Computed values

| formula | space group | system | theory | result | measured |
|---|---|---|---|---|---|
| Ruddlesden-Popper Ba2SnO4 | I4/mmm | - | GGA-PBEsol | a-axis lattice constant 4.163 Å; cell length c 13.27 Å; volumetric mass density 6.603 g/cm3; mean nearest-neighbor separation 2.234 Å; minimum distance from O to its nearest neighbors 2.073 Å; longest O–X distance (X = first-shell neighbor) 2.082 Å | a = 4.146, c = 13.29 Å (powder X-ray diffraction); Ba2SnO4 (I4/mmm): density = 6.4 g/cm³ (nanostructure, experimental, nanocrystalline powder, hydrostatic in toluene) |
| NiTl2O4 | Pnma, #62 | - | PBE+U | a-axis lattice constant 6.651 Å; unit-cell parameter b 5.784 Å; cell length c 11.14 Å | - |
| HfZrMoN3 | P3m1, #156 | -1.2% (0001) biaxial strain | DFT-LDA | a-axis lattice constant 2.994 Å; cell length c 16.36 Å; volumetric mass density 10.66 g/cm3; mean nearest-neighbor separation 2.169 Å; minimum distance from Zr to its nearest neighbors 2.206 Å; longest Zr–X distance (X = first-shell neighbor) 2.297 Å | - |
| Sc2InGaAl2N6 | C2, #5 | C2 site ordering, fraction of unlike pairs = 71% | GGA-PBEsol | a-axis lattice constant 5.346 Å; unit-cell parameter b 9.169 Å; cell length c 5.343 Å; volumetric mass density 5.568 g/cm3; mean nearest-neighbor separation 2.089 Å | - |
| Au2In3Sb | R3m, #160 | - | GGA-PBEsol | a-axis lattice constant 4.635 Å; cell length c 23.17 Å; volumetric mass density 9.940 g/cm3; mean nearest-neighbor separation 2.835 Å; minimum distance from Au to its nearest neighbors 2.806 Å; longest Au–X distance (X = first-shell neighbor) 2.971 Å | - |
| InGaAl2Sb4 | P3m1, #156 | P3m1 site ordering, fraction of unlike pairs = 40% | GGA-PBEsol | a-axis lattice constant 4.403 Å; cell length c 14.49 Å; volumetric mass density 4.951 g/cm3; mean nearest-neighbor separation 2.685 Å | - |
| CuTaS3 | Pnma | +1% biaxial strain in the (001) plane | r2SCAN meta-GGA | a-axis lattice constant 9.648 Å; unit-cell parameter b 3.548 Å; cell length c 11.77 Å; volumetric mass density 5.616 g/cm3; mean nearest-neighbor separation 2.278 Å; minimum distance from S to its nearest neighbors 2.269 Å | CuTaS3 (Pnma): a = 9.49, b = 3.53, c = 11.82 Å (diffraction, on the paper's own axes) |
| TaMo3S8 | P-6m2, #187 | - | r2SCAN+D3(BJ) | a-axis lattice constant 3.209 Å; cell length c 24.54 Å; volumetric mass density 5.502 g/cm3; mean nearest-neighbor separation 2.417 Å | - |
| Pt7NiGe3Si5 | Pm, #6 | - | GGA-PBEsol | a-axis lattice constant 5.564 Å; unit-cell parameter b 3.603 Å; cell length c 12.00 Å; volumetric mass density 12.31 g/cm3; mean nearest-neighbor separation 2.414 Å; cell angle beta (conventional cell) 90.19 deg | - |
| Bi2MnFeO6 | R3, #146 | -1% (0001) biaxial strain | GGA-PBEsol | a-axis lattice constant 5.437 Å; cell length c 13.59 Å; volumetric mass density 8.945 g/cm3; mean nearest-neighbor separation 2.016 Å; minimum distance from O to its nearest neighbors 1.915 Å; longest O–X distance (X = first-shell neighbor) 2.060 Å | - |
| Nb2O5 | I4/mmm | - | r2SCAN meta-GGA | a-axis lattice constant 5.240 Å; cell length c 9.599 Å; volumetric mass density 3.350 g/cm3; mean nearest-neighbor separation 1.907 Å | Nb2O5 (phase not stated): density = 4.47 g/cm³ (theoretical (fully dense)) |
| Si7Ge3Sn4 | Imm2, #44 | - | r2SCAN meta-GGA | a-axis lattice constant 4.078 Å; unit-cell parameter b 4.110 Å; cell length c 40.89 Å; volumetric mass density 4.309 g/cm3; mean nearest-neighbor separation 2.475 Å; minimum distance from Ge to its nearest neighbors 2.441 Å | - |
| Al3B5N8 | Cm, #8 | - | r2SCAN meta-GGA | a-axis lattice constant 9.677 Å; unit-cell parameter b 5.512 Å; cell length c 4.827 Å; volumetric mass density 3.401 g/cm3; mean nearest-neighbor separation 1.639 Å; cell angle beta (conventional cell) 110.5 deg | - |
| Mo2Ni9Ga3 | P-3m1, #164 | - | GGA-PBE | a-axis lattice constant 5.132 Å; cell length c 8.330 Å | - |
| Cd6S3Se2Te | P31m, #157 | - | GGA-PBE | a-axis lattice constant 7.512 Å; cell length c 7.093 Å; volumetric mass density 5.059 g/cm3; mean nearest-neighbor separation 2.616 Å; minimum distance from Cd to its nearest neighbors 2.571 Å; longest Cd–X distance (X = first-shell neighbor) 2.847 Å | - |
| W2Se3Te | P3m1, #156 | - | rev-vdW-DF2 | a-axis lattice constant 3.359 Å; cell length c 13.35 Å; volumetric mass density 9.322 g/cm3; mean nearest-neighbor separation 2.581 Å; minimum distance from W to its nearest neighbors 2.549 Å; longest W–X distance (X = first-shell neighbor) 2.719 Å | - |
| Cd3Se2Te | P3m1, #156 | +1% (0001) biaxial strain | r2SCAN meta-GGA | a-axis lattice constant 4.482 Å; cell length c 10.78 Å; volumetric mass density 5.516 g/cm3; mean nearest-neighbor separation 2.689 Å; minimum distance from Cd to its nearest neighbors 2.653 Å; longest Cd–X distance (X = first-shell neighbor) 2.837 Å | - |
| WN | P63mc | at 8 GPa | GGA-PBE | a-axis lattice constant 2.884 Å; cell length c 6.420 Å; volumetric mass density 14.21 g/cm3; mean nearest-neighbor separation 1.987 Å | WN (phase not stated) at ambient pressure: density = 15940 kg/m³ |
| Ag5Hg | P3m1, #156 | - | GGA-PBE | a-axis lattice constant 3.016 Å; cell length c 28.61 Å; volumetric mass density 10.90 g/cm3; mean nearest-neighbor separation 2.921 Å | - |
| AgCrTaO5 | C2/c | - | PBE+U | a-axis lattice constant 7.369 Å; unit-cell parameter b 8.972 Å; cell length c 7.619 Å; cell angle beta (conventional cell) 116.0 deg | - |
| WMo3S8 | Imm2, #44 | - | PBE+D3(BJ) | a-axis lattice constant 3.150 Å; unit-cell parameter b 24.16 Å; cell length c 5.456 Å; volumetric mass density 5.826 g/cm3; mean nearest-neighbor separation 2.401 Å; minimum distance from Mo to its nearest neighbors 2.400 Å | - |
| h-BN | - | [11-20] axis strained uniaxially by +2.4% | rev-vdW-DF2 | a-axis lattice constant 2.517 Å; cell length c 6.596 Å; volumetric mass density 2.245 g/cm3; mean nearest-neighbor separation 1.451 Å; minimum distance from B to its nearest neighbors 1.451 Å; longest B–X distance (X = first-shell neighbor) 1.471 Å | unstrained BN (hexagonal (layered), P63/mmc): a = 2.504, c = 6.661 Å; unstrained BN (hexagonal, P63/mmc): density = 2.2 g/cm³ |
| C15 SrPd2 | - | - | GGA-PBE | a-axis lattice constant 7.935 Å; volumetric mass density 7.989 g/cm3; mean nearest-neighbor separation 2.967 Å | a = 7.826 Å (C15 Cu2Mg type), density = 8.474 g/cm³ (Cu2Mg type (C15)) |
| CuZnH3 | Pm-3m, #221 | - | GGA-PBE | a-axis lattice constant 3.525 Å; volumetric mass density 5.003 g/cm3; mean nearest-neighbor separation 1.909 Å; minimum distance from Zn to its nearest neighbors 1.762 Å; longest Zn–X distance (X = first-shell neighbor) 1.762 Å | - |
| Y4MnCuTi2O12 | P-1, #2 | -1.5% (001) biaxial strain | GGA-PBE | a-axis lattice constant 5.253 Å; unit-cell parameter b 5.678 Å; cell length c 7.726 Å; volumetric mass density 5.495 g/cm3; mean nearest-neighbor separation 2.010 Å; minimum distance from Mn to its nearest neighbors 1.901 Å | - |
| TaMoN2 | P3m1, #156 | [0001] axis strained uniaxially by +0.5% | r2SCAN meta-GGA | a-axis lattice constant 2.885 Å; cell length c 11.59 Å; volumetric mass density 12.12 g/cm3; mean nearest-neighbor separation 2.187 Å; minimum distance from Mo to its nearest neighbors 2.144 Å; longest Mo–X distance (X = first-shell neighbor) 2.242 Å | - |
| gamma-TiFeH2 | Cmmm, #65 | relaxed from Cmmm | GGA-PBE | a-axis lattice constant 6.132 Å; unit-cell parameter b 7.026 Å; cell length c 2.775 Å; volumetric mass density 5.873 g/cm3; mean nearest-neighbor separation 1.845 Å; closest interatomic contact involving iron 1.778 Å | TiFeH2 (phase not stated): density = 5.47 g/cm³ |
| Zr3Si3P8 | P-6 | - | GGA-PBEsol | a-axis lattice constant 9.224 Å; cell length c 3.556 Å; volumetric mass density 3.839 g/cm3; mean nearest-neighbor separation 2.358 Å; minimum distance from P to its nearest neighbors 2.222 Å; longest P–X distance (X = first-shell neighbor) 2.781 Å | - |
| thortveitite-type In2Ge2O7 | - | external pressure of 1.5 GPa | r2SCAN meta-GGA | a-axis lattice constant 6.690 Å; unit-cell parameter b 8.795 Å; cell length c 4.939 Å; volumetric mass density 5.694 g/cm3; mean nearest-neighbor separation 1.814 Å; minimum distance from In to its nearest neighbors 2.120 Å | In2Ge2O7 (C2/m): a = 6.647, b = 8.773, c = 4.918 Å (300 K, X-ray diffraction, on the paper's own axes) |
| LiAg3Rh2O6 | C2/m | +1.5% uniaxial strain along [001] | GGA-PBE | a-axis lattice constant 5.295 Å; unit-cell parameter b 9.127 Å; cell length c 6.635 Å; volumetric mass density 6.859 g/cm3; mean nearest-neighbor separation 2.044 Å; minimum distance from Rh to its nearest neighbors 2.003 Å | - |
| HfNb5N6 | C2/m | -2.4% uniaxial strain along [100] | r2SCAN meta-GGA | a-axis lattice constant 15.73 Å; unit-cell parameter b 3.135 Å; cell length c 5.614 Å; volumetric mass density 9.289 g/cm3; mean nearest-neighbor separation 2.175 Å; minimum distance from N to its nearest neighbors 2.149 Å | - |
| Gd2Pd3Ge2 | Pmma, #51 | - | PBE+U | a-axis lattice constant 9.598 Å; unit-cell parameter b 4.271 Å; cell length c 6.976 Å | - |